{"compound": "Au2KP", "space_group": "I-42d", "system": "under biaxial strain of +1.5% in the (001) plane", "method": "GGA-PBEsol", "hole mass (harmonic mean over directions) [m_e]": 0.225, "energy relative to the unstrained cell [meV/atom]": 0.968, "mean in-plane stress, positive in tension [GPa]": 0.355}
{"compound": "Pt8SbP2", "space_group": "C2/m", "method": "r²SCAN", "mean distance from the Pt site to its 2 nearest neighbours [Å]": 2.462}
{"compound": "Ag5PO4F2", "space_group": "Amm2", "system": "+3% [100] uniaxial strain, lateral dimensions fixed", "method": "HSE", "calculated band gap [eV]": 1.71}
{"compound": "GaPd8Ni2", "space_group": "C2/m", "system": "FM spin arrangement", "method": "GGA-PBEsol", "formation energy [eV/atom]": -0.15}
{"compound": "Pb2ZnPt2", "space_group": "P-3m1", "method": "r²SCAN", "bulk modulus [GPa]": 62}
{"compound": "Cd3MgSeTe3", "space_group": "P3m1", "system": "under biaxial strain of -3.6% in the (0001) plane", "method": "SCAN", "volume [Å³/atom]": 31.5}
{"compound": "Hf2VS2Se4", "space_group": "Cm", "system": "+2% biaxial strain in the (001) plane", "method": "HSE06+D3(BJ)", "largest spin moment on one atom [μB]": 1.242}
{"compound": "BiLi3O4", "space_group": "P2/c", "method": "SOGGA11", "remark": "doubtful", "hole mass (harmonic mean over directions) [m_e]": 1.916}
{"compound": "Co4Fe3Ni", "space_group": "P-4m2", "system": "at 12 GPa", "method": "r²SCAN", "volume [Å³/atom]": 10.6}
{"compound": "naphthalene", "space_group": "P21/c", "system": "at a pressure of 1.5 GPa", "method": "rVV10", "hole mass (harmonic mean over directions) [m_e]": 1.909}
{"compound": "TaScN2O", "space_group": "P4mm", "method": "r²SCAN", "formation energy [eV/atom]": -1.97}
{"compound": "SrHg2Ga2", "space_group": "P4/nmm", "method": "r²SCAN", "density of states within about 0.2 eV of the Fermi level [states/eV per atom]": 0.344}
{"compound": "C22H12S2", "space_group": "P21", "system": "at a pressure of 2 GPa", "method": "r2SCAN+D3(BJ)", "remark": "doubtful", "mean electron effective mass [m_e]": 1.74}
{"compound": "GaInB4As6", "space_group": "Cm", "system": "uniaxially strained by -1% along [001]", "method": "PET-OMat-S (machine-learned potential)", "volume [Å³/atom]": 17.3}
{"compound": "barium hexafluorozirconate", "space_group": "Fm-3m", "system": "under biaxial strain of -0.75% in the (110) plane", "method": "r²SCAN", "onset of strong absorption (10 per μm) [eV]": 8.104, "reflectance at 589 nm [%]": 2.605, "refractive index at 589 nm": 1.385, "extinction coefficient at 589 nm": 0.000, "refractive index at 193 nm": 1.526, "extinction coefficient at 193 nm": 0.000}
{"compound": "Pd12AuSn3", "space_group": "P4/mmm", "method": "r2SCAN+rVV10", "density of states within about 0.4 eV of the Fermi level [states/eV per atom]": 0.692}
{"compound": "NbMoVS6", "space_group": "Cm", "method": "MS-B86bl", "remark": "doubtful: it includes the strain energy of another functional's geometry", "formation energy [eV/atom]": -0.82}
{"compound": "CdGeTeO6", "space_group": "P312", "method": "GGA-PBEsol", "volume [Å³/atom]": 12.0}
{"compound": "In3Cu", "space_group": "P3m1", "method": "r²SCAN", "volume [Å³/atom]": 22.3}
{"compound": "Ta2CN", "space_group": "P3m1", "method": "revTPSS", "density of states within about 0.2 eV of the Fermi level [states/eV per atom]": 0.593, "mean Fermi velocity [10⁵ m/s]": 3.615}
{"compound": "PdFeOTe", "space_group": "Pmmn", "system": "spins 90° spiral", "method": "optB86b-vdW", "calculated band gap [eV]": 0.00}
{"compound": "DyInSe2", "space_group": "R-3m", "method": "optB88-vdW+U", "net magnetic moment [μB/atom]": 1.16}
{"compound": "C4H5N3O2", "space_group": "P1", "system": "uniaxially strained by +1.5% along [100]", "method": "r2SCAN+D3(BJ)", "remark": "doubtful", "mean electron effective mass [m_e]": 2.62}
{"compound": "ScAl3N4", "space_group": "P-43m", "method": "SG4", "Poisson's ratio (Hill average)": 0.316, "longitudinal speed of sound in a polycrystal [km/s]": 9.320, "transverse speed of sound in a polycrystal [km/s]": 4.839, "elastic Debye temperature [K]": 717.9}
{"compound": "C8H12", "space_group": "C2/c", "method": "HISS", "calculated smallest direct gap [eV]": 7.847}
{"compound": "chlorine azide", "space_group": "Cmc21", "method": "rev-vdW-DF2", "calculated band gap [eV]": 2.04}
{"compound": "Pd3Y2Zn", "space_group": "P4/mmm", "system": "under biaxial strain of -2% in the (001) plane", "method": "LAK", "remark": "doubtful: the k-mesh, or the interpolation on it, may be too coarse", "density of states within about 0.2 eV of the Fermi level [states/eV per atom]": 0.494}
{"compound": "CsCl-type TiPt", "system": "at a pressure of 16 GPa", "method": "BEEF-vdW", "volume [Å³/atom]": 15.0, "experimental value": "TiPt (Pm-3m) at ambient pressure: volume 16.26 Å³/atom (diffraction)"}
{"compound": "ScLaOS2", "space_group": "P4/nmm", "system": "in the LaScOSe2 lattice", "method": "GGA-PBEsol", "onset of strong absorption (10 per μm) [eV]": 2.421, "reflectance at 589 nm [%]": 28.46, "refractive index at 589 nm": 3.272, "extinction coefficient at 589 nm": 0.209, "refractive index at 193 nm": 1.870, "extinction coefficient at 193 nm": 1.531}
{"compound": "GaCu2AuLu4", "space_group": "R-3m", "method": "DFT-LDA", "density of states within about 0.2 eV of the Fermi level [states/eV per atom]": 0.626}
{"compound": "Al4Ag2PtIr", "space_group": "P4mm", "system": "uniaxially strained by +1.5% along [100]", "method": "MACE-MPA-0 (machine-learned potential)", "energy relative to the unstrained cell [meV/atom]": 0.874, "uniaxial stress, positive in tension [GPa]": 1.144}
{"compound": "CaN6", "space_group": "Fddd", "system": "-3.6% (100) biaxial strain, out-of-plane dimension fixed", "method": "HSE", "mean electron effective mass [m_e]": 0.77}